Calculated properties

1. chalcopyrite In0.5Ga0.5P: G0W0@r²SCAN (with r²SCAN's spin-orbit coupling added) calculated G0W0+SOC direct band gap 1.99 eV, calculated Eg,dir − Eg (G0W0+SOC) 0.00 eV
2. Mg2Ni2O9Ta2 (space group P3c1, no. 158): r²SCAN+U ΔHf -2.67 eV/atom
3. Bi3SbTe6 (space group P21/m): r²SCAN+rVV10 V/N 35.6 A^3/atom
4. La13Nd6O28 (space group P-3m1, no. 164): r²SCAN incompressibility 121 GPa
5. AuNbTi (space group P4/nmm, no. 129): rev-vdW-DF2 V/N 17.1 A^3/atom
6. Gd2ThSiO4N2 (space group Cmc21): HSE V/N 14.0 A^3/atom
7. Pt3Th (space group P6_3/mmc, no. 194): GGA-PBEsol magnetic moment per atom 0.00 Bohr magnetons per atom
8. CaCoSi2 (space group Pbcm, no. 57), (0 1 0)-oriented surface, NM calculation: r²SCAN specific surface energy 1.15 J/m²
9. Ba2PdTiO6 (space group Fm-3m), (100) surface: r²SCAN+rVV10 (remark: may be polar) specific surface energy 1.44 J/m²
10. BSi5W3 (space group Cmcm, no. 63), interstitial H atom (H_{i}): r²SCAN binding energy Eb of one inserted H atom -1.83 eV, relaxation volume of one H interstitial 3.1 Å^3, total magnetic moment of the cell with one extra H atom relative to the pristine cell 0.00 Bohr magnetons
11. Ba16I48SrV7 (space group P-1, no. 2): r²SCAN+U+rVV10 (remark: the magnetic order is undecided) largest site-resolved magnetic moment 2.69 Bohr magnetons, μ_0M_s 0.09 T, magnetic energy difference ΔE = E_other − EFM (lowest-energy other order) 0.0 meV per magnetic atom
12. La3S12Sb4Sn (space group P1, no. 1): r²SCAN+rVV10 G 21 GPa, tensile modulus 52 GPa
13. B2F4 (space group P21/c): r²SCAN+rVV10 V/N 12.4 A^3/atom [experiment: volume = 14.07 Å³/atom (diffraction)]
14. Ti3VO4 (space group Pm-3n): r²SCAN V/N 10.8 A^3/atom
15. Ti21N23 (space group P4/mmm): GGA-PBEsol incompressibility 275 GPa
16. CHfO32Sc7V7 (space group Cm, no. 8): HSE calculated Eg 4.06 eV
17. CTa2Zn3Zr3 (space group P6_3/mcm, no. 193), (21-30)-oriented surface: GGA-PBEsol workfunction 4.52 eV
18. BNiTa (space group Pnma, no. 62), (2 1 0)-oriented surface, NM calculation: r²SCAN workfunction 4.62 eV
19. In6IrO12 (space group R-3, no. 148): r²SCAN calculated density 7.66 g/cm3, energy above the convex hull of competing phases 22 meV atom⁻¹, E_coh 4.52 eV/atom
20. GeO8WY2 (space group I-4m2, no. 119): r²SCAN area-averaged γ of the equilibrium crystal shape (ECS) 0.82 J/m², Wulff area fraction of the main facet family 42 %, flatness of the Wulff polyhedron 1, Wulff shape elongation 1.53, degree of sphericity of the equilibrium crystal habit 0.90, 5 nm particle formation energy -2.800 eV/atom
21. BiLiTeTh (space group P-3m1, no. 164): r²SCAN+D4 magnetic moment per atom 0.00 Bohr magnetons per atom
22. ClPZn2 (space group I-42d, no. 122): evGW0 calculated Eg 3.49 eV
23. Ag2RbSe4Ta (space group I222, no. 23): r²SCAN high-frequency dielectric constant ε∞ (r2SCAN) 6.78
24. Cu2O9Si4 (space group P2_1/c, no. 14): r²SCAN+U+rVV10 calculated density 2.99 g/cm3, energy above the convex hull of competing phases 60 meV atom⁻¹
25. In11Ga12Ge2P23 (space group P3m1): HSE ΔHf -0.34 eV/atom
26. NiAs-type magnesium selenide: HSE calculated Eg (direct) 3.46 eV, calculated SOC-corrected band gap 3.22 eV [experiment: MgSe (zinc blende, F-43m): band gap = 4.05 eV (300 K)]
27. InO5PZn (space group Pnma, no. 62): HSE calculated Eg (direct) 4.68 eV
28. Pr2Ru3Ge5 (space group P4/mnc), (111) surface: r²SCAN workfunction 3.97 eV
29. Al7As7FGa6MoSb6 (space group R3, no. 146): r²SCAN+rVV10 largest site-resolved magnetic moment 2.73 Bohr magnetons, μ_0M_s 0.00 T, spin polarization ratio at the Fermi energy (absolute value) 0.00 %, magnetic energy difference ΔE = E_other − EFM (lowest-energy other order) -11 meV per magnetic atom
30. monoclinic nickel diphosphide: the RPA on two polymorphs (on r²SCAN's orbitals) energy above the other polymorph in the random phase approximation 5 meV atom⁻¹
31. CdLiNaSe4Si (space group Pc, no. 7): HSE06+D3 calculated Eg (direct) 2.79 eV, calculated SOC-corrected band gap 2.78 eV, calculated density 4.09 g/cm3, energy above the convex hull of competing phases 38 meV atom⁻¹
32. ordered HfGa0.5Al0.5 (space group C2/m, no. 12), (1 1 2)-oriented surface: r²SCAN specific surface energy 1.76 J/m²